DFT results

tetragonal CsZn4P3 [P4/mmm], gap: HSE06, wavelength: 589, thickness: 500 by an independent-particle absorption spectrum (r²SCAN, shifted to HSE06's gap) => calculated energy of the absorption threshold above the fundamental gap 1.36 eV, polarization-dependent absorption edge shift 0.16 eV, α at λ = 589 nm 0.58 per μm, maximum theoretical power conversion efficiency (PCE) of a solar absorber layer 500 nm thick 11.3 %, real refractive index (589 nm) 3.27, refractive-index anisotropy at 589 nm 0.139
monoclinic Cs2RbP7 [Cm] by r²SCAN+rVV10 => energy relative to competing phases 50 meV per atom
rhombohedral LaFeO3 by r²SCAN+U => V/N 12.2 Å^3/atom [lab value: LaFeO3 (Pnma): volume = 12.11 Å³/atom (diffraction)]
L12 YPt3 [Pm-3m], compare: elements by RPBE => V_RPBE 17.90 Å^3/atom, ΔEf (RPBE) -0.973 eV per atom [lab value: volume = 16.84 Å³/atom (diffraction), formation enthalpy = -347.6 kJ/mol (direct synthesis calorimetry)]
o-LuMnO3, double counting: following, kelvin: 600 by PBEsol+DMFT at 600 K, paramagnetic => DMFT band gap in the paramagnetic phase 1.2 eV, largest long-lived local moment along one axis in paramagnetic DMFT 3.9 μB, maximum DMFT instantaneous local moment √⟨m_z²⟩ 3.96 μB [lab value: LuMnO3 (P63cm): band gap = 1.1 eV (single crystal, onset of optical conductivity)]
LiAlSi2O6 [C2/c] by PBE => heat of formation -2.76 eV per atom [lab value: formation enthalpy = -3046 kJ/mol (α-spodumene, 298 K)]
alpha-Sr2VO4 [I4/mmm] by HSE06 => calculated band gap Eg 0.53 eV [lab value: Sr2VO4 (I4/mmm): band gap = 0.2 eV (film, optical conductivity)]
orthorhombic Sr2FeInO5 [Ima2] by r²SCAN+U => heat of formation -2.41 eV per atom
orthorhombic CsFeSnS3 [Cmcm] by r²SCAN+rVV10 => total magnetic moment per atom 0.00 μB/atom
tetragonal Sc2In3Pb3 [P-4m2] by r2SCAN => total magnetic moment per atom 0.00 μB/atom
tetragonal Tl2MnCl6 [I-4] by r²SCAN+U => V/N 28.2 Å^3/atom
tetragonal La3CuO5Cl [P4/nmm] by r²SCAN+rVV10 => heat of formation -3.12 eV per atom
hexagonal CaCo3B2 [P6/mmm] by r2SCAN => shear modulus μ 130 GPa, E 320 GPa
rhombohedral Ba2Mg15Pd2 [R-3m] by r2SCAN => V/N 24.8 Å^3/atom
orthorhombic NiSeO4 [Cmcm] by PBE+U => heat of formation -1.09 eV per atom
cubic CsTlCl3 [Fm-3m] by r²SCAN+rVV10 => K0 23 GPa